First-principles data

compound & space group & system & functional & remark & mean atomic volume [A^3/atom] & experimental value \\
\hline
Mg2Zn2STe3 & Pmm2 & +1% uniaxial strain along [100] & LDA & - & 27.5 & - \\
Ni5SiAs & P4/mmm & - & HSEsol & - & 11.2 & - \\
NiZrO3 & R-3, rhombohedral & +0.5% (10-10) biaxial strain & rigid-ion Morse (force field) & - & 11.8 & - \\
Al5Sn & Cmmm, orthorhombic & - & PBEsol & - & 18.0 & - \\
InSb & Cmcm & +2.4% biaxial strain in the (010) plane & HSE06 & - & 28.9 & unstrained InSb (F-43m): volume = 33.85 Å³/atom (diffraction) \\
Ge3Si & Pmma, orthorhombic & +3% (010) biaxial strain & r2SCAN & - & 23.1 & - \\
ZnHgSn2As4 & I-4, tetragonal & - & LDA & - & 25.8 & - \\
Ta2Ru2RhCo3 & C2/m, monoclinic & - & PBEsol & - & 13.1 & - \\
K4H2ClBr & P2/m, monoclinic & - & r²SCAN+D4 & - & 28.1 & - \\
LiInSSe & I212121 & -3% uniaxial strain along [100] & PET-MAD-S 1.6 (machine-learned potential) & - & 24.3 & - \\
CaPdO3 & Cmcm, orthorhombic & - & PBEsol & - & 11.1 & - \\
MgZn4SeTe4 & Imm2 & - & PET-OMat-S (machine-learned potential) & - & 29.2 & - \\
AgInSe2 & R-3m, rhombohedral & +1.5% (11-20) biaxial strain & r²SCAN+D4 & - & 22.6 & unstrained AgInSe2 (I-42d): volume = 27.00 Å³/atom (diffraction) \\
LiC2N2Br & C2/m, monoclinic & - & PBEsol & - & 16.1 & - \\
YTaO4 & Cmc2_1, orthorhombic & - & HSE06 & - & 13.2 & YTaO4 (P2/c): volume = 12.21 Å³/atom (diffraction) \\
CdI2-type VI2 & - & - & rVV10 & - & 32.3 & - \\
MgPt2Al & P4/mmm, tetragonal & - & HSE06 & - & 14.9 & - \\
HfNb2O4 & I41/amd & - & PET-OMat-S (machine-learned potential) & doubtful: this method may have relaxed the cell to another structure than the given one & 11.6 & - \\
cyclohexaselenium (Se) & - & under an applied pressure of 4 GPa & LDA & - & 21.5 & Se (R-3) at ambient pressure: volume = 27.51 Å³/atom (diffraction) \\
ScNbCo4 & F-43m, cubic & - & PET-OMat-S (machine-learned potential) & - & 13.0 & - \\
CdCo3O4 & R3m, rhombohedral & - & r2SCAN & not the ground state & 12.7 & - \\
SrLaAsS & R3m, rhombohedral & - & HSE06 & - & 28.9 & - \\
In2Ga2AsP3 & Pmm2, orthorhombic & - & r2SCAN & - & 23.5 & - \\
SiP & R3m, rhombohedral & - & rev-vdW-DF2 & - & 20.5 & SiP (Cmc21): volume = 20.64 Å³/atom (293 K, diffraction) \\
CrB-type NiB & - & - & PBEsol & - & 7.8 & volume = 8.02 Å³/atom (diffraction) \\
YIrAl2 & Cmcm, orthorhombic & - & PET-OMat-S (machine-learned potential) & - & 19.1 & - \\
RuPtAl2 & P4/mmm, tetragonal & - & PBEsol & doubtful: it relaxed to a cell whose proportions differ from the given one's by over 8% & 13.5 & - \\
HfScPdAu3 & Imm2, orthorhombic & - & PET-OMat-S (machine-learned potential) & - & 18.2 & - \\
MoRuIrO6 & P3m1 & +0.5% biaxial strain in the (0001) plane & mBEEF & - & 9.7 & - \\
HfTiCN & P2/m, monoclinic & - & r2SCAN & - & 11.0 & - \\
Y2CoPtC & P4/mmm, tetragonal & - & optB88-vdW & - & 17.6 & - \\
NbMo2C2 & R-3m, rhombohedral & - & HSE06 & - & 11.8 & - \\